We ran PET-MAD-S 1.6 (machine-learned potential) on Ag2 Be1 Se4 Sn1 in I-4, no. 82 (remark: without LO-TO splitting) and found that its highest zone-center phonon frequency is 471 cm-1.
We ran SOGGA on S1 Se1 Sn4 Te2 in R3m, no. 160 (remark: without LO-TO splitting) and found that its highest zone-center phonon frequency is 193 cm-1.
We ran DFT (LDA) on Bi1 Mn1 Ru2 in Fm-3m, no. 225 (remark: without LO-TO splitting) and found that its highest zone-center phonon frequency is 203 cm-1.
We ran DFT-r2SCAN on Nb1 Ta2 in P4/nmm, no. 129 (remark: without LO-TO splitting) and found that its highest zone-center phonon frequency is 201 cm-1.
We ran rVV10 on SnTe2 in P63/mmc (remark: without LO-TO splitting) and found that its highest zone-center phonon frequency is 119 cm-1.
We ran DFT-PBEsol on CoIrGe2 in Pmn21 (-2% uniaxial strain along [010]) (remark: without LO-TO splitting) and found that its highest zone-center phonon frequency is 288 cm-1.
When AlVO4 (aluminum orthovanadate) in F-43m, no. 216 ((001) biaxial strain, ε = +2%) is calculated with CHGNet 0.3.0 (machine-learned potential) (remark: without LO-TO splitting), the highest zone-center phonon frequency is 962 cm-1.
We ran PET-OMat-S (machine-learned potential) on 1T-PdSe2 in P-3m1 (remark: without LO-TO splitting) and found that its highest zone-center phonon frequency is 223 cm-1. Experimentally, PdSe2 (orthorhombic puckered pentagonal layered, Pbca) has a highest zone-centre phonon of 271.5 cm⁻¹ (300 K, Raman).
When Ca4 N6 Nb1 Ta1 in C2, no. 5 is calculated with PET-OMat-S (machine-learned potential) (remark: without LO-TO splitting), the highest zone-center phonon frequency is 735 cm-1.
We ran DFT-PBEsol on Cu2 Se1 Sn1 Te3 Zn1 in Cm, no. 8 (remark: without LO-TO splitting) and found that its highest zone-center phonon frequency is 204 cm-1.
When ordered SnS1.5Te0.5 in Pm, no. 6 is calculated with rVV10 (remark: without LO-TO splitting), the highest zone-center phonon frequency is 285 cm-1.
We ran PET-MAD-S 1.6+D3(BJ) (machine-learned potential) on K1 Li1 Rb1 Te4 V1 in I-4, no. 82 (remark: without LO-TO splitting) and found that its highest zone-center phonon frequency is 326 cm-1.
When fluorite-type PtGa2 in Fm-3m is calculated with DFT-PBEsol (remark: without LO-TO splitting), the highest zone-center phonon frequency is 170 cm-1.
When MgZrRu4 in F-43m is calculated with DFT-PBEsol (remark: without LO-TO splitting), the highest zone-center phonon frequency is 322 cm-1.
When Al1 As1 In1 P1 in Pmm2, no. 25 (ε_[001] = -0.75%, uniaxial) is calculated with PET-MAD-S 1.6 (machine-learned potential) (remark: without LO-TO splitting), the highest zone-center phonon frequency is 416 cm-1.
When N in C2/c (at 8 GPa) is calculated with r²SCAN+D3(BJ) (remark: without LO-TO splitting), the highest zone-center phonon frequency is 2511 cm-1. Measurements on N2 (Pa-3) at ambient pressure find a highest zone-centre phonon of 2328 cm⁻¹ (Raman).